{"formula": "tetragonal KBr₂Cl", "sg": "P4/mmm", "xc": "HSE06@PBE", "calculated direct band gap [eV]": 2.805}
{"formula": "orthorhombic BST50", "sg": "Imm2", "xc": "r2SCAN", "calculated direct band gap [eV]": 2.418, "experiment": "BaSrTi2O6 (alloy, Pm-3m): smallest direct gap 3.96 eV (film, optical transmittance)"}
{"formula": "monoclinic Ga₆AlInP₈", "sg": "Pm", "xc": "HSE06@PBE", "calculated direct band gap [eV]": 2.114}
{"formula": "orthorhombic ScAlNb₂O₈", "sg": "C222", "case": "under biaxial strain of +1.2% in the (010) plane", "xc": "LDA", "calculated direct band gap [eV]": 1.850}
{"formula": "cubic zinc fluoride", "sg": "Fm3̄m", "xc": "r2SCAN", "calculated direct band gap [eV]": 4.920, "experiment": "ZnF2 (P42/mnm): band gap 7.0 eV"}
{"formula": "rhombohedral scandium aluminate", "sg": "R32", "case": "in the InAlO₃ lattice", "xc": "LDA", "calculated direct band gap [eV]": 4.068}
{"formula": "TeSnO4", "sg": "Cmmm", "xc": "PBE0", "calculated direct band gap [eV]": 3.420}
{"formula": "indium monoselenide", "case": "two-dimensional (2D) nanosheet", "xc": "HSE06@PBE", "calculated direct band gap [eV]": 2.103}
{"formula": "cubic magnesium stannide", "xc": "HSE06", "calculated direct band gap [eV]": 2.052, "experiment": "smallest direct gap 1.2 eV"}
{"formula": "GeBiInSe₄", "case": "two-dimensional (2D) nanosheet", "xc": "HSEsol", "calculated direct band gap [eV]": 0.910}
{"formula": "monoclinic MgZnO₂", "sg": "Pm", "case": "+2% (010) biaxial strain, out-of-plane dimension fixed", "xc": "PBE", "calculated direct band gap [eV]": 1.548, "experiment": "MgZnO2 (alloy, P63mc): band gap 4.5 eV (film)"}
{"formula": "monoclinic lanthanum lutetium oxide", "sg": "C2/m", "case": "uniaxial [100] strain of +2%", "xc": "PBEsol", "calculated direct band gap [eV]": 3.840, "experiment": "unstrained LaLuO3 (perovskite, Pnma): optical gap 5.6 eV"}
{"formula": "bismuth chloride", "case": "two-dimensional (2D) nanosheet", "xc": "HSE06", "calculated direct band gap [eV]": 4.259}
{"formula": "antifluorite Mg2Ge", "sg": "Fm-3m", "xc": "GW (G0W0@PBE)", "calculated direct band gap [eV]": 1.584, "experiment": "smallest direct gap 1.64 eV (antifluorite, E0 transition at k = 0, tentative assignment, electroreflectance)"}
{"formula": "rhombohedral Ga₃AlO₆", "sg": "R3", "xc": "PBE", "calculated direct band gap [eV]": 3.213, "experiment": "Al0.5Ga1.5O3 (alloy, monoclinic beta, C2/m): band gap 5.15 eV (film, XPS energy loss onset)"}
{"formula": "orthorhombic ScPb₂NbO₆", "sg": "Pmm2", "xc": "HSEsol", "calculated direct band gap [eV]": 3.470, "experiment": "ScPb2NbO6 (alloy, Pm-3m): band gap 3.2 eV (optical absorption edge)"}
{"formula": "monoclinic TaVO₅", "sg": "P2₁/m", "xc": "HSEsol", "calculated direct band gap [eV]": 3.193}
{"formula": "monoclinic LiAlSbNbO₆", "sg": "Pm", "xc": "vdW-DF-cx", "calculated direct band gap [eV]": 2.900}
{"formula": "monoclinic Y₃AlO₆", "sg": "Cm", "case": "under biaxial strain of -2.4% in the (001) plane", "xc": "HSE06@PBE", "calculated direct band gap [eV]": 5.758}
{"formula": "α-potassium hydrogen difluoride", "case": "uniaxial [110] strain of +1.5%", "xc": "GW (G0W0@PBE)", "calculated direct band gap [eV]": 11.19}
{"formula": "tetragonal Th₂AsO₂I", "sg": "P4mm", "xc": "HSE03", "calculated direct band gap [eV]": 0.605}
{"formula": "hexagonal NaZnCO₃F", "sg": "P6̄m2", "case": "under 6 GPa pressure", "xc": "GW (G0W0@PBE)", "calculated direct band gap [eV]": 4.951}
{"formula": "monoclinic Mg₄CuGaO₆", "sg": "P2/m", "case": "under 8 GPa pressure", "xc": "mBJ", "calculated direct band gap [eV]": 1.105}
{"formula": "antifluorite potassium hexabromoplatinate", "case": "applied [110]–[001] shear of +1.2%", "xc": "TASK", "calculated direct band gap [eV]": 1.724}
{"formula": "rhombohedral MgZnGe₂O₆", "sg": "R3", "case": "-2.4% [112̄0] uniaxial strain, lateral dimensions fixed", "xc": "PBE", "calculated direct band gap [eV]": 3.263}
{"formula": "trigonal MgHgZn₂S₄", "sg": "P3m1", "case": "under biaxial strain of -1.2% in the (0001) plane", "xc": "PBE+D3", "calculated direct band gap [eV]": 0.891}
{"formula": "rock-salt cesium fluoride", "sg": "Fm3̄m", "xc": "GW (G0W0@PBE)", "calculated direct band gap [eV]": 8.598}
{"formula": "cubic strontium hafnate", "xc": "HSE06@PBE", "calculated direct band gap [eV]": 5.846, "experiment": "SrHfO3 (Pnma): band gap 6.1 eV (film, spectroscopic ellipsometry)"}
{"formula": "hexagonal lanthana", "sg": "P3̄m1", "case": "+2% [0001] uniaxial strain, lateral dimensions fixed", "xc": "LDA", "calculated direct band gap [eV]": 3.812, "experiment": "La2O3 (C-form, Ia-3): optical gap 5.6 eV (film, onset of strong absorption, UV absorption edge)"}
{"formula": "rhombohedral YInAl₂O₆", "sg": "R32", "xc": "PBE0", "calculated direct band gap [eV]": 4.527}
{"formula": "monoclinic CdZnV₂O₇", "sg": "C2", "xc": "PBE+U", "calculated direct band gap [eV]": 2.712}
{"formula": "HfSSe", "case": "sheet", "xc": "HSE06@PBE", "calculated direct band gap [eV]": 2.622}